DFT results

Formula & Symmetry & System & experiment & Functional & Remark & Result \\
\hline
WSSe & - & sheet, -1.6% biaxial strain in its plane & - & GFN1-xTB (tight binding) & without LO-TO splitting & maximum zone-center phonon frequency (no LO-TO splitting) 430 cm^-1 \\
Sc3GaN4 & Pmmm & - & - & optB88-vdW & doubtful: it includes the strain energy of another functional's geometry & ΔH_f -1.9 eV atom⁻¹ \\
NiFe₂ & Fm3̄m & - & - & DFT-PBEsol & - & ΔH_f 0.6 eV atom⁻¹ \\
ZrGeO₄ & Cmmm & - & - & DFT-PBE & - & ΔH_f -2.4 eV atom⁻¹ \\
ordered AlP₀.₂As₀.₈ & I4̄ & -3% equibiaxial strain in (001) & - & DFT-PBE & without LO-TO splitting & maximum zone-center phonon frequency (no LO-TO splitting) 418 cm^-1 \\
layered LiNiO2 & R-3m & +1.6% biaxial strain in the (0001) plane, other dimensions held & - & PET-OMat-S (machine-learned potential) & - & strain energy E_s 4.215 meV atom⁻¹; mean in-plane stress (negative in compression) 4.657 GPa \\
ordered AlP₀.₅As₀.₅ & R3m & +3% strain along the [0001] axis, no transverse cell relaxation & - & HSE06@PBE & - & computed min. direct gap 2.658 eV \\
Ag₆ZnSn & Pmm2 & +1.2% equibiaxial strain in (100) & - & DFT-PBEsol & - & volume 17 Å³ per atom \\
D03 Fe₃Ga & Fm3̄m & at p = 5 GPa & Fe3Ga (Fm-3m) at ambient pressure: ordered moment 2.5 μB (for Fe) & WC & - & electronic density of states near the Fermi level (within about 0.2 eV) 0.833 states/eV per atom; average v_F 2.491 10⁵ m/s; spin polarisation in the vicinity of the Fermi level -32.99 %; largest single-site spin moment (m_max) 2.367 μ_B \\
WMo2ReS8 & Pmm2 & +1% uniaxial strain along [100] & - & r2SCAN+D3(BJ) & - & first-shell Re bond distance (max.) 2.401 Å; mean lateral strain ε_lat -0.250 % \\
CsCl-type InBi & - & - & InBi (P4/nmm): volume 29.88 Å³/atom (diffraction) & DFT-PBEsol & - & volume 28 Å³ per atom \\
MoCoB & Pnma & -1% equibiaxial strain in (010) & - & LAK & - & computed E_g 0.0 eV \\